Calculated properties

Crystal, Space group, System, Functional, Calculated bandgap [eV], experimental value
Rb2LuGaBr5Cl, P1, -, DFT (LDA), 3.1, -
NbTaAl, Imma, on the lattice of NbWAl, OFR2, 0.0, -
Ba2TaVN6, Amm2, -, HSE12s, 0.7, -
Al3P2As, Imm2, -, hybrid DFT (HSE06), 2.2, -
TaW3N4, Cmm2, -, hybrid DFT (HSE06), 0.0, -
Rb2PdAsP, P21/m, +1.2% biaxial strain in the (001) plane, DFT (PBEsol), 0.9, -
Nb2WB6, R-3m, -, TPSS, 0.0, -
AgCu2Sn, Ama2, -, SCAN, 0.0, -
rhombohedral tetraaluminium tricarbide, -, "ε = -4.5% along [1-100], all other strain components zero", hybrid DFT (HSE06), 1.7, "unstrained Al4C3 (R-3m): band gap 2.3 eV (single crystal, optical absorption)"
Al2BP3, P3m1, +3% uniaxial strain along [0001], DD-RSH-CAM, 1.6, -
Ti3Ta3C2N4, P3m1, -, hybrid DFT (HSE06), 0.0, -
Al3GaSb2Bi2, Fmm2, "ε = -3% along [010], all other strain components zero", hybrid DFT (HSE06), 0.8, -
InAl3Sb4, I-42m, -, DD-RSH-CAM, 1.5, -
ordered Hf0.25Zr0.75Br2, R3m, -, r2SCAN+D3(BJ), 0.8, -
SrCaLa2Pt8, C2/m, -, DFT (r2SCAN), 0.0, -
zinc fluorotitanate, R-3, -, HSEsol, 6.4, -
quartz (silicon(IV) oxide), P3_221, under biaxial strain of -1% in the (0001) plane, optB88-vdW, 5.9, "unstrained SiO2 (hexagonal, P3121): band gap 8.9 eV (direct)"
Rh3Al, Pm-3m, in the unit cell of Rh3Ga, MS0, 0.0, -
Cu2ZnSiS2Te2, C2, "biaxially strained by +1.5% in the (001) plane, cell otherwise fixed", hybrid DFT (HSE06), 1.7, -
gallium sesquiselenide, I4_1md, "biaxially strained by +2.4% in the (001) plane, cell otherwise fixed", DFT (PBEsol), 1.7, unstrained Ga2Se3 (phase not stated): band gap 1.98 eV
Sr2CaO3, P-3m1, -, DFT (PBEsol), 3.2, -
Hg3SSe2, P3m1, -2.4% uniaxial strain along [11-20], DFT (PBEsol), 0.0, -
lanthanum indium oxide, Imma, -, hybrid DFT (HSE06), 4.2, -
aluminium arsenide, -, under biaxial strain of -0.75% in the (001) plane, DD-RSH-CAM, 2.1, "unstrained AlAs (zinc blende, F-43m): band gap 2.15 eV (300 K, indirect)"